## ScAg2Mg in Fm-3m
DFT-PBE results
V/N: 19.3 Å^3/atom

## Sn3Si5 in P-43m, in the Si5Ge3 lattice
DFT-PBEsol results
mean nearest-neighbour (NN) spacing: 2.321 Å
mean Sn-site bond distance (CN = 4): 2.435 Å

## Na2Li3F5 in I4/mmm
PET-MAD-S 1.6 (machine-learned potential) results
G_Hill: 32.27 GPa
Young's modulus (Voigt–Reuss–Hill average): 82.23 GPa
elastic stiffness coefficient c11: 109.3 GPa
elastic stiffness coefficient c12: 38.55 GPa
elastic stiffness coefficient c13: 30.22 GPa
elastic stiffness coefficient c33: 129.9 GPa

## Ag2HgGe in F-43m
revPBE results
V/N: 20.4 Å^3/atom

## B2NP in P-6m2
DFT (LDA) results
V/N: 11.7 Å^3/atom

## rutile HfO2
DFT-PBEsol results
V/N: 12.5 Å^3/atom
measured: HfO2 (P21/c): volume 11.53 Å³/atom (diffraction)

## Al2GeSiO7 in Cm, (001) in-plane biaxial strain of +1%
DFT-PBE results
remark: doubtful
harmonic mean of the directional hole effective masses: 2.822 m0

## TiSi2O6 in C222
DFT-PBEsol results
theoretical min. direct gap: 4.262 eV

## Sc4SeTe5 in R-3m
rev-vdW-DF2 results
V/N: 28.2 Å^3/atom

## AgAu2 in Immm, (001) in-plane biaxial strain of -4.5%
DFT-PBEsol results
frequency of the lowest Γ-point optical mode (negative values denote imaginary frequencies): 73.47 1/cm

## Mo3VTe8 in P-6m2, (0001) in-plane biaxial strain of -1.5%
rev-vdW-DF2 results
a-axis length: 3.492 Å
unit-cell edge length c: 28.10 Å
crystallographic density Dx: 7.607 g cm⁻³
mean nearest-neighbour (NN) spacing: 2.713 Å
shortest Mo nearest-neighbour distance: 2.723 Å
maximum distance from Mo to its first-shell neighbors: 2.724 Å

## Ge3Si3N8 in R3, (10-10)-plane biaxial strain: -2.4%, cell clamped out of plane
DFT-PBEsol results
remark: doubtful
harmonic mean of the directional hole effective masses: 1.380 m0
strain energy per atom: 22.00 meV/atom